{"compound": "tolovkite (IrSbS)", "observed": "IrSbS (Pca21): volume 18.23 Å³/atom (diffraction)", "method": "r2SCAN", "atomic volume [Å³ per atom]": 18.7}
{"compound": "Be1 Ga2 Mo1", "space_group": "#139", "method": "a learned potential, on a structure that the potential relaxed and DFT didn't", "volume after relaxation with a machine-learning interatomic potential instead of DFT [Å³ per atom]": 13.19, "formation energy from a machine-learning potential on its own relaxed structure without DFT relaxation [eV atom⁻¹]": -0.188, "machine-learned force field energy above the hull of competing phases (MLFF-optimised geometry, not optimised by DFT) [meV per atom]": 39}
{"compound": "Cu2 Hf1 Te4 Tl2", "space_group": "#21", "system": "temperature: 300", "method": "Boltzmann equation in r²SCAN+rVV10", "r²SCAN+rVV10 κl,avg at T = 300 K [W/m-K]": 0.32}
{"compound": "Ga2 Se4 Sr1", "space_group": "#66", "method": "r2SCAN", "crystallographic density Dx [g/cm³]": 4.73, "decomposition energy ΔEd (compound minus competing phases) [meV per atom]": 6, "atomization energy per atom [eV atom⁻¹]": 3.75}